compound  symmetry  case  method  remark  result  experimental value
Al2SiO5  Pnnm  -  r²SCAN  -  volume per atom 11 Å^3/atom  volume 10.71 Å³/atom (295 K, diffraction)
Mn4MgLi3SiAs3  Pmm2  -  r²SCAN  -  net spin moment 0.0 μB per atom  -
ZrAl2O5  Pbam  -  r²SCAN  -  net spin moment 0.0 μB per atom  -
Al2Ni2Mn  I4mm  -  r²SCAN  -  K_0 138 GPa  -
Mn6HfGe6  P6/mmm  -  r²SCAN  -  largest local moment 2.42 μB; magnetisation μ_0M 0.00 T; spin polarization ratio at the Fermi energy (absolute value) 0.00 %; energy by which FM order is favored over the best competing order -15 meV per magnetic atom  -
SnGd2O5  Cm  -  r2SCAN+rVV10  -  formation energy from the elements -3.1 eV per atom  -
Al2Ge2O7  P-1  -  r²SCAN  -  net spin moment 0.0 μB per atom  -
Ta2Cu2Se5  P21  -  r2SCAN+rVV10  -  ρ 7.36 g/cc; formation energy ΔE_cp relative to the most competing phases 35 meV atom⁻¹; energy of cohesion 4.96 eV per atom; D(E_F) 0.22 per eV per atom  -
Ge5RuO12  Cmmm  -  r²SCAN  -  formation energy from the elements -1.7 eV per atom  -
LaBaO2  P-6m2  -  r²SCAN  -  formation energy from the elements -2.9 eV per atom  -
In2SiTe5  C2  -  HSE06  -  calculated direct gap E_g^dir 1.53 eV  -
Rh2RuO6  P42/mnm  (111) surface  r²SCAN  -  specific surface energy 1.8 J/m²  -
Ni2SbP  P-6m2  -  r2SCAN+rVV10  -  ρ 7.66 g/cc; formation energy ΔE_cp relative to the most competing phases 142 meV atom⁻¹; energy of cohesion 4.30 eV per atom; D(E_F) 0.37 per eV per atom  -
orthorhombic TiGd2O5  -  -  r²SCAN  -  G 66 GPa; Young modulus 172 GPa  -
MoNb4N3  I4mm  -  r²SCAN  -  ρ 8.56 g/cc; formation energy ΔE_cp relative to the most competing phases 122 meV atom⁻¹; energy of cohesion 6.66 eV per atom; D(E_F) 0.29 per eV per atom  -
La2PdSiO6  C2/c  -  r²SCAN  -  ρ 5.93 g/cc; formation energy ΔE_cp relative to the most competing phases 145 meV atom⁻¹; energy of cohesion 6.22 eV per atom  -
V4Si  C2/c  -  r²SCAN  -  ρ 5.98 g/cc; formation energy ΔE_cp relative to the most competing phases 0 meV atom⁻¹; energy of cohesion 5.09 eV per atom; D(E_F) 1.26 per eV per atom  -
Bi6MnMg10Te2  P3m1  -  r2SCAN+rVV10  -  formation energy from the elements -0.4 eV per atom  -
YIF8  I-4m2  -  r2SCAN+rVV10  -  volume per atom 13 Å^3/atom  -
Na2RhSiSe5  P-1  no spin  r2SCAN+rVV10  -  formation energy from the elements -0.6 eV per atom  -
TlFeLa3  P63/mmc  double counting: fixed, bands: r2scan, kelvin: 600  r2SCAN+DMFT at 600 K with a fixed double counting  -  magnetic-ion contribution to the states at the poorer edge of the DMFT gap (0 if there is no gap or a wide band sets it) 0.00 %  -
AlNi4PSe4  P3m1  -  r2SCAN+rVV10  -  ρ 5.68 g/cc; energy of cohesion 4.32 eV per atom  -
YGa3Ge  P63mc  -  r²SCAN  -  calculated band-gap energy 0.1 eV  -
BaCO3  Cmcm  -  DD-r2SCANH with spin-orbit coupling  -  E_g^dir − E_g (DD-r2SCANH) 0.36 eV  -
Fe2VB4  Immm  -  r²SCAN  -  volume per atom 8 Å^3/atom  -
GaCuMn6N2  Amm2  -  r²SCAN  -  energy difference ΔE = E(AFM) − E(FM) with both states in the same structure -99.6 meV per magnetic atom; change in ferromagnetic stabilization energy per 1% increase in volume -4.19 meV per magnetic atom; local moment size ratio m_FM/m_AFM 0.97; relative volume difference between parallel and antiparallel spin alignments (parallel minus antiparallel) -3.46 %  -
TiCO3  P-3  -  r2SCAN+U+rVV10  -  formation energy from the elements -2.3 eV per atom  -
Y2PdAs2  P63/mmc  -  r²SCAN  -  K_0 97 GPa  -
PtMn2SrTe6  Pm  -  r²SCAN  -  formation energy from the elements -0.7 eV per atom  -
Pb3NiPr5  P63/mcm  -  r²SCAN  4f moments left out; the magnetic order is undecided  net spin moment 0.1 μB per atom  -
Cr2SnTe5  P63/mmc  -  r2SCAN+rVV10  -  net spin moment 0.0 μB per atom  -
Hf5FePd14  P4/m  -  r²SCAN  -  largest local moment 2.27 μB; magnetisation μ_0M 0.00 T; spin polarization ratio at the Fermi energy (absolute value) 0.00 %; energy by which FM order is favored over the best competing order -41 meV per magnetic atom  -